Computed values

formula & symmetry & case & functional & result & experiment \\
\hline
TlBiTe$_2$ & R$\bar{3}$m, No. 166 & - & PET-OMat-S (machine-learned potential) & Hill-averaged shear modulus G$_H$ 13.77 GPa; isotropic Young's modulus in the Voigt–Reuss–Hill (VRH) scheme 35.33 GPa; C11 49.16 GPa; C12 14.08 GPa; C13 20.83 GPa; C33 35.32 GPa & - \\
YAlN$_2$ & P4/mmm, No. 123 & at p = 3 GPa & DFT (LDA) & Hill-averaged shear modulus G$_H$ 153.8 GPa; isotropic Young's modulus in the Voigt–Reuss–Hill (VRH) scheme 370.6 GPa; C11 414.3 GPa; C12 96.39 GPa; C13 112.3 GPa & - \\
ordered InP$_{0.5}$As$_{0.5}$ & P$\bar{4}$m2, No. 115 & - & GFN1-xTB (tight binding) & Hill-averaged shear modulus G$_H$ 18.89 GPa; isotropic Young's modulus in the Voigt–Reuss–Hill (VRH) scheme 51.31 GPa; C11 90.82 GPa; C12 39.19 GPa; C13 51.43 GPa; C33 77.10 GPa & - \\
zinc-blende InP & F-43m & - & GFN1-xTB (tight binding) & Hill-averaged shear modulus G$_H$ 26.00 GPa; isotropic Young's modulus in the Voigt–Reuss–Hill (VRH) scheme 69.19 GPa; C11 91.42 GPa; C12 56.31 GPa; C44 33.84 GPa; Poisson's ratio (Hill) 0.331 & shear modulus 34 GPa, Young's modulus 92 GPa (zincblende, single crystal, 300 K, any direction within (111) plane, derived from measured elastic constants, ultrasound velocity), C11 102.2 GPa (zinc-blende, single crystal, 298 K, average of three measurements, ultrasound velocity), C12 56 GPa, C44 46 GPa (single crystal, 298 K), Poisson's ratio 0.36 \\
KLaZr$_2$O$_6$ & Pmm2, No. 25 & - & SevenNet-0 (machine-learned potential) & Hill-averaged shear modulus G$_H$ 58.22 GPa; isotropic Young's modulus in the Voigt–Reuss–Hill (VRH) scheme 151.5 GPa & - \\
CdZnSe2 & P3m1 & - & Stillinger-Weber (force field) & Hill-averaged shear modulus G$_H$ 30.09 GPa; isotropic Young's modulus in the Voigt–Reuss–Hill (VRH) scheme 77.38 GPa; C11 112.2 GPa; C12 43.29 GPa; C13 34.60 GPa; C33 95.82 GPa & - \\
BaMnPd2 & P4/mmm & - & SevenNet-l3i5 (machine-learned potential) & Hill-averaged shear modulus G$_H$ 17.51 GPa; isotropic Young's modulus in the Voigt–Reuss–Hill (VRH) scheme 47.76 GPa; C11 57.83 GPa; C12 49.62 GPa; C13 56.44 GPa; C33 131.3 GPa & - \\
In$_3$Ga$_2$AlN$_6$ & P3m1, No. 156 & - & PET-OMat-S+D3(BJ) (machine-learned potential) & Hill-averaged shear modulus G$_H$ 71.30 GPa; isotropic Young's modulus in the Voigt–Reuss–Hill (VRH) scheme 184.4 GPa; C11 246.9 GPa; C12 98.92 GPa; C13 86.14 GPa; C33 303.6 GPa & - \\
Th$_2$Zn & I4/mcm, No. 140 & - & DFT-PBEsol & Hill-averaged shear modulus G$_H$ 33.29 GPa; isotropic Young's modulus in the Voigt–Reuss–Hill (VRH) scheme 87.11 GPa; C11 109.4 GPa; C12 56.85 GPa; C13 60.35 GPa; C33 107.3 GPa & - \\
ordered InSb$_{0.25}$As$_{0.75}$ & P$\bar{4}$3m, No. 215 & - & PET-MAD-S 1.6 (machine-learned potential) & Hill-averaged shear modulus G$_H$ 22.58 GPa; isotropic Young's modulus in the Voigt–Reuss–Hill (VRH) scheme 59.11 GPa; C11 70.66 GPa; C12 42.09 GPa; C44 30.68 GPa & - \\
BaHgO2 & R-3m & - & DFT (r2SCAN) & Hill-averaged shear modulus G$_H$ 10.71 GPa; isotropic Young's modulus in the Voigt–Reuss–Hill (VRH) scheme 30.07 GPa; C11 63.05 GPa; C12 31.40 GPa; C13 45.00 GPa & - \\
LaIn2Sn & P4/mmm & on the lattice of LaSnPb2 & DFT-PBE & Hill-averaged shear modulus G$_H$ 17.45 GPa; isotropic Young's modulus in the Voigt–Reuss–Hill (VRH) scheme 44.99 GPa; C11 55.86 GPa; C12 24.95 GPa; C13 25.01 GPa; C33 58.73 GPa & - \\
BaCdOSe & Cmcm, No. 63 & - & PET-OMat-S (machine-learned potential) & Hill-averaged shear modulus G$_H$ 18.29 GPa; isotropic Young's modulus in the Voigt–Reuss–Hill (VRH) scheme 48.27 GPa & - \\
Cd$_2$BeS$_2$Se & Imm2, No. 44 & - & PET-MAD-S 1.6 (machine-learned potential) & Hill-averaged shear modulus G$_H$ 25.54 GPa; isotropic Young's modulus in the Voigt–Reuss–Hill (VRH) scheme 67.77 GPa; Poisson's ratio (Hill) 0.327; longitudinal acoustic velocity (polycrystalline average) 4.588 km s⁻¹; shear sound speed (polycrystalline) 2.328 km s⁻¹; Debye temperature (elastic) 276.7 K & - \\
fluorite TiO2 & Fm-3m & - & DFT-PBE & Hill-averaged shear modulus G$_H$ 82.92 GPa; isotropic Young's modulus in the Voigt–Reuss–Hill (VRH) scheme 223.9 GPa; relative energy vs. the P3121 polymorph 233.5 meV atom⁻¹; Poisson's ratio (Hill) 0.350 & TiO2 (rutile, P42/mnm): Young's modulus 282 GPa (polycrystal, 298 K), Poisson's ratio 0.277 (single crystal, 298 K, Hill average from single-crystal constants, ultrasonic pulse); TiO2 (tetragonal): shear modulus 113 GPa (polycrystal, 293 K) \\
RbBF$_4$ & Cmcm, No. 63 & - & DFT-PBEsol & Hill-averaged shear modulus G$_H$ 5.56 GPa; isotropic Young's modulus in the Voigt–Reuss–Hill (VRH) scheme 14.77 GPa; Poisson's ratio (Hill) 0.330; longitudinal acoustic velocity (polycrystalline average) 2.884 km s⁻¹; shear sound speed (polycrystalline) 1.454 km s⁻¹ & - \\
Cu3Au-type TiZn$_3$ & - & cell parameters taken from TiPd$_3$ & SevenNet-l3i5 (machine-learned potential) & Hill-averaged shear modulus G$_H$ 35.94 GPa; isotropic Young's modulus in the Voigt–Reuss–Hill (VRH) scheme 96.20 GPa; C11 130.5 GPa; C12 83.55 GPa; C44 47.83 GPa; Poisson's ratio (Hill) 0.338 & - \\
RuNi$_3$Ge$_2$Si$_2$ & Pm, No. 6 & - & PET-OMat-S (machine-learned potential) & Hill-averaged shear modulus G$_H$ 73.64 GPa; isotropic Young's modulus in the Voigt–Reuss–Hill (VRH) scheme 192.0 GPa; Poisson's ratio (Hill) 0.303; longitudinal acoustic velocity (polycrystalline average) 5.902 km s⁻¹; shear sound speed (polycrystalline) 3.136 km s⁻¹; Debye temperature (elastic) 440.7 K & - \\
TiSiO$_4$ & I4$_1$md, No. 109 & - & SevenNet-0+D3(BJ) (machine-learned potential) & Hill-averaged shear modulus G$_H$ 132.1 GPa; isotropic Young's modulus in the Voigt–Reuss–Hill (VRH) scheme 340.8 GPa; C11 509.2 GPa; C12 42.15 GPa; C13 202.8 GPa; C33 580.8 GPa & - \\
CdHgSSe & P3m1, No. 156 & - & PBE+D3 & Hill-averaged shear modulus G$_H$ 12.27 GPa; isotropic Young's modulus in the Voigt–Reuss–Hill (VRH) scheme 34.58 GPa; C11 83.74 GPa; C12 59.18 GPa; C13 48.96 GPa & - \\
Co$_3$Cu$_4$Ga & P3m1, No. 156 & - & SevenNet-0 (machine-learned potential) & Hill-averaged shear modulus G$_H$ 34.23 GPa; isotropic Young's modulus in the Voigt–Reuss–Hill (VRH) scheme 94.97 GPa; C11 194.2 GPa; C12 133.6 GPa; C13 96.09 GPa; C33 224.5 GPa & - \\
Cu & Fm-3m & - & PET-OMat-S (machine-learned potential) & Hill-averaged shear modulus G$_H$ 48.92 GPa; isotropic Young's modulus in the Voigt–Reuss–Hill (VRH) scheme 132.0 GPa; C11 177.9 GPa; C12 128.9 GPa; C44 77.52 GPa & shear modulus 44 GPa (approximate), Young's modulus 130 GPa (soft), C11 176 GPa (fcc), C12 121.4 GPa (single crystal, 300 K), C44 75 GPa (cubic, single crystal, 298 K) \\
Al$_3$As$_2$Sb & Pm, No. 6 & - & MACE-MPA-0+D3(BJ) (machine-learned potential) & Hill-averaged shear modulus G$_H$ 30.44 GPa; isotropic Young's modulus in the Voigt–Reuss–Hill (VRH) scheme 80.65 GPa; Poisson's ratio (Hill) 0.325; Vickers hardness (empirical model) 4.596 GPa; longitudinal acoustic velocity (polycrystalline average) 5.423 km s⁻¹; shear sound speed (polycrystalline) 2.762 km s⁻¹ & - \\
ordered AlSb$_{0.75}$P$_{0.25}$ & P$\bar{4}$3m, No. 215 & - & MACE-MPA-0 (machine-learned potential) & Hill-averaged shear modulus G$_H$ 28.82 GPa; isotropic Young's modulus in the Voigt–Reuss–Hill (VRH) scheme 74.20 GPa; C11 84.27 GPa; C12 45.06 GPa; C44 37.32 GPa; Poisson's ratio (Hill) 0.287 & - \\